{"formula": "Sb4P3Cl3", "sg": "Cm", "xc": "SCAN", "electronic density of states near the Fermi level (within about 0.2 eV) [states/eV per atom]": 0.406}
{"formula": "AlCo2Ga", "sg": "P4/mmm", "case": "(100)-plane biaxial strain: -0.8%", "xc": "optB88-vdW", "calculated electronic band gap [eV]": 0.00}
{"formula": "C3Si", "sg": "Imm2", "case": "uniaxial strain ε = +2% along [100]", "xc": "GGA-PBEsol", "electron effective mass m* [m_e]": 0.41}
{"formula": "In", "sg": "R-3m", "expt.": "In (I4/mmm): volume 25.49 Å³/atom (diffraction)", "xc": "GGA-PBE", "volume per atom [Å³ per atom]": 27.9}
{"formula": "CoGaNa2O4", "sg": "C2/m", "case": "uniaxial strain ε = +2.4% along [010]", "xc": "r²SCAN", "E_strain [meV per atom]": 5.117, "uniaxial normal stress (compression negative) [GPa]": 6.954}
{"formula": "Ga2AlN2As", "sg": "P3m1", "case": "+3.6% uniaxial strain along [11-20]", "xc": "GGA-PBE", "volume per atom [Å³ per atom]": 15.1}
{"formula": "ScBSb2", "sg": "P3m1", "xc": "r²SCAN", "density of states at the Fermi level [states/eV per atom]": 0.699, "Fermi-surface average of vF [10⁵ m/s]": 2.640}
{"formula": "Mo3ReSe8", "sg": "Pmm2", "xc": "r2SCAN+rVV10", "formation energy [eV atom⁻¹]": -0.61}
{"formula": "Ge2TaTi", "sg": "Immm", "xc": "SCAN", "remark": "doubtful: it includes the strain energy of another functional's geometry", "formation energy [eV atom⁻¹]": -0.36}
{"formula": "AsNb4P3", "sg": "Cc", "case": "Cc site ordering, fraction of unlike pairs = 50%", "xc": "GGA-PBE", "remark": "doubtful: it includes the strain energy of another functional's geometry", "ΔE relative to the C2 configuration [meV per atom]": -1.309}
{"formula": "Sn6As3I2Cl", "sg": "C2/m", "case": "at 1 GPa", "xc": "GGA-PBE", "lattice parameter along the a axis [Å]": 7.422, "lattice parameter b [Å]": 12.88, "unit cell dimension c [Å]": 7.870, "ρ_calc [g/cm^3]": 5.706, "mean NN distance [Å]": 3.002, "minimum distance from As to its nearest neighbors [Å]": 2.891}
{"formula": "AgAu3Pd2", "sg": "C2/m", "xc": "r²SCAN", "volume per atom [Å³ per atom]": 16.6}
{"formula": "NaOH", "sg": "Pbcm", "expt.": "NaOH (P21/m): volume 10.98 Å³/atom (diffraction)", "xc": "GGA-PBEsol", "volume per atom [Å³ per atom]": 9.5}
{"formula": "TiGe3O8", "sg": "Cmmm", "xc": "rigid-ion Morse (force field)", "volume per atom [Å³ per atom]": 9.7}
{"formula": "NbO4V", "sg": "I-4m2", "case": "(001)-plane biaxial strain: +1%", "xc": "GGA-PBEsol", "electronic density of states near the Fermi level (within about 0.2 eV) [states/eV per atom]": 0.633, "spin polarisation in the vicinity of the Fermi level [%]": 90.66, "maximum atom-resolved spin moment [Bohr magnetons]": 1.634, "E_strain [meV per atom]": 2.295, "mean in-plane stress σ∥ (positive = tensile) [GPa]": 2.475}
{"formula": "Rh", "sg": "Fm-3m", "expt.": "bulk modulus 270.4 GPa (measurement temperature between 1 and 300 K)", "xc": "LAK", "B0 [GPa]": 234}